Calculated properties

Within r2SCAN, the indium gallium selenide In3GaSe4 [I-42m] is found to have a lowest zone-center optical phonon frequency (negative if imaginary) of -42.44 1/cm.
Within r2SCAN, the rubidium potassium niobium oxide RbKNb2O6 [P4/mmm] (-0.8% uniaxial strain parallel to [001]) is found to have an average Poisson strain of 0.137 %.
Within r2SCAN, the thorium antimonide ThSb2 [P4/nmm] (+0.75% (110) biaxial strain) is found to have a lowest zone-center optical phonon frequency (negative if imaginary) of 47.41 1/cm.
the lithium titanium fluoride Li2TiF6 [P42/mnm] (-1.5% uniaxial strain parallel to [100]) was studied in SevenNet-l3i5 (machine-learned potential), where its strain energy equals 0.469 meV per atom and its tension-positive uniaxial stress equals -0.886 GPa.
Within r²SCAN+D3(BJ), TiOCl [Pmmn] (-1.5% biaxial strain in the (001) plane) (remark: doubtful) is found to have a strain energy of 4.173 meV per atom.
Within HSE06@PBE, orthorhombic InS is found to have a computed Eg^dir of 2.286 eV. When it is measured, the smallest direct gap is 2.58 eV (orthorhombic, single crystal, 10 K, optical absorption).
Within r2SCAN, AuAg2Cd intermetallic [Fm-3m] is found to have an electronic DOS in a window of about ±0.2 eV centered on the Fermi energy of 0.268 states/eV per atom, an average vF of 14.03 10⁵ m/s, a C11 of 98.92 GPa, a C12 of 110.3 GPa and a C44 of 55.22 GPa.
Within LDA, a sheet of SnGeBi4Te8 (-1% uniaxial strain in its plane, at right angles to a shortest lattice vector) (remark: doubtful) is found to have an electron affinity of 4.99 eV.